Simulation summary

We ran DFT-PBEsol on alpha-trilithium nitride (biaxially strained by -1.5% in the (10-10) plane) and found that its static dielectric constant κ is 11.1. In the lab, unstrained Li3N (P6/mmm) shows a static permittivity of 10.5 (in the basal plane, infrared reflectivity).